Computed values

## YPdAs (11-20) in P6_3mc, 4.3 Å thick film
HSE06 results
calculated smallest direct gap: 1.609 eV

## HgZn2S3 (11-20) in P3m1, 3.9 Å thick film
HSE06 results
calculated smallest direct gap: 3.120 eV

## InSnI3 in R-3
LDA results
calculated smallest direct gap: 1.896 eV

## GaAl4As3Sb2 in I-4m2, (100) surface, 4.2 Å film
HISS results
calculated smallest direct gap: 2.291 eV

## SrAc2S2H4 (100) in I4/mmm, 4.2 Å thick film
HSE06 results
calculated smallest direct gap: 3.109 eV

## ZnMoO4 in P2/c
LDA results
calculated smallest direct gap: 2.337 eV
observed: band gap 3.22 eV (wolframite)

## YAgOSe in R-3m, (11-20) surface, 9.9 Å film
HISS results
calculated smallest direct gap: 2.252 eV

## KGeF3 in P21/m
SOGGA results
calculated smallest direct gap: 4.187 eV

## ordered Cd0.8Hg0.2Te (010) in Cm, 4.6 Å thick film
HSE06 results
calculated smallest direct gap: 2.535 eV
observed: bulk Cd0.8Hg0.2Te (alloy, F-43m): band gap 1.05 eV (300 K, optical transmission)

## GaAlSe3 in Cmc2_1, 2D sheet, 1 monolayer
GW (G0W0@r²SCAN) results
calculated smallest direct gap: 3.618 eV

## ordered InP0.8As0.2 (100) in I-4, 14.0 Å thick film
PBEsol results
calculated smallest direct gap: 0.886 eV

## 3R-WS2 in R3m, 2D sheet, 4L
LDA results
calculated smallest direct gap: 1.684 eV
observed: bulk WS2 (3R, R3m): smallest direct gap 2.06 eV (77 K, A exciton transition energy, exciton binding not added)

## Li2CaI4 (110) in C2/m, 8.6 Å thick film
LAK results
calculated smallest direct gap: 4.274 eV

## Sn6S2SeTe3 (010) in C2/m, 12.9 Å thick film
HSE06 results
calculated smallest direct gap: 1.133 eV

## Y2S3 in Pnma, (010) surface, 3.8 Å film
r2SCAN results
calculated smallest direct gap: 3.246 eV
observed: bulk Y2S3 (monoclinic, P21/m): band gap 2.58 eV

## RbSrCl3 in Pnma
HISS results
calculated smallest direct gap: 7.361 eV